DFT results

Compound & Symmetry & System & Functional & V/N [A^3/atom] & expt. \\
\hline
ZrTiN2 & P-6m2 & started as P-6m2 & PET-OMAD-S (machine-learned potential) & 10.5 & - \\
rock-salt AlN & - & - & DFT (PBE) & 8.4 & AlN (P63mc): volume 10.43 Å³/atom (diffraction) \\
Nb3MoRu5Co3 & Pmm2 & +2% uniaxial strain along [001] & DFT (PBE) & 14.2 & - \\
VCo6Sn2Ge4 & P6/mmm & - & DFT (PBE) & 14.0 & - \\
Gd2O3 & P6/mmm & - & LAK & 20.0 & Gd2O3 (Ia-3): volume 15.70 Å³/atom (diffraction) \\
Ni & - & - & LAK & 11.2 & volume 10.94 Å³/atom (diffraction) \\
Pb3Ge7C2 & Cm & - & optB86b-vdW & 23.4 & - \\
AlIn3As4 & P-43m & - & DFT (PBEsol) & 27.4 & - \\
HfRhGe & P-62m & +1% biaxial strain in the (0001) plane & DFT (r2SCAN) & 16.4 & - \\
BN & P-6m2 & +3% equibiaxial strain in (0001) & r²SCAN+rVV10 & 9.3 & unstrained BN (F-43m): volume 5.91 Å³/atom (diffraction) \\
Al2PAs & R3m & -2.4% biaxial strain in the (0001) plane & PET-OMat-S (machine-learned potential) & 21.4 & - \\
InGa2PAs2 & P3m1 & +2% uniaxial strain along [11-20] & DFT-LDA & 23.6 & - \\
In4PAs3 & P3m1 & - & GFN1-xTB (tight binding) & 27.6 & - \\
Ru8CuAl7 & I4/mmm & +0.5% equibiaxial strain in (001) & PET-OMat-S (machine-learned potential) & 13.5 & - \\
Ti4CoAl7 & Imm2 & - & DFT (PBE) & 15.4 & - \\
SrCaTi2O6 & I-42m & - & PBE+U & 12.0 & - \\
Ga3Pb & Pm-3m & - & PET-OMat-S (machine-learned potential) & 22.9 & - \\
CoB & Cmcm & - & DFT (r2SCAN) & 7.6 & CoB (Pnma): volume 7.86 Å³/atom (diffraction) \\
Fe8PtNi3 & P-3m1 & - & MACE-MPA-0 (machine-learned potential) & 12.3 & - \\
CoNi4Cu5 & P-6m2 & -1.5% equibiaxial strain in (0001) & DFT (PBEsol) & 10.6 & - \\
MgLi2 & Fd-3m & - & PET-MAD-S 1.6 (machine-learned potential) & 19.9 & - \\
Ga3Al3P5As & P3m1 & - & DFT (PBEsol) & 20.7 & - \\
wurtzite SiGe & - & uniaxial strain ε = +2.4% along [11-20] & GFN1-xTB (tight binding) & 23.4 & - \\
rock-salt NbC & Fm-3m & - & optB88-vdW & 11.4 & volume 11.16 Å³/atom (diffraction) \\
MgCdZn2O4 & P3m1 & +1% biaxial strain in the (11-20) plane & DFT (PBEsol) & 13.0 & - \\
Cs2TaNbO6 & Pmm2 & -1.2% equibiaxial strain in (001) & DFT (PBE) & 18.4 & - \\
Sr3FeNb2O9 & P-3m1 & - & PBE+U & 13.3 & - \\
CaYMn2O6 & Pmn2_1 & - & PBE+U & 11.2 & - \\
Y2ScAlN4 & R-3m & - & DFT-LDA & 11.7 & - \\
Ga4AlP5 & Cm & +1% biaxial strain in the (001) plane & GFN1-xTB (tight binding) & 22.5 & - \\
PtWSe4 & P2/m & at 2 GPa & optB88-vdW & 21.7 & - \\
NiAs-type NiBi & - & - & DFT (PBEsol) & 18.9 & - \\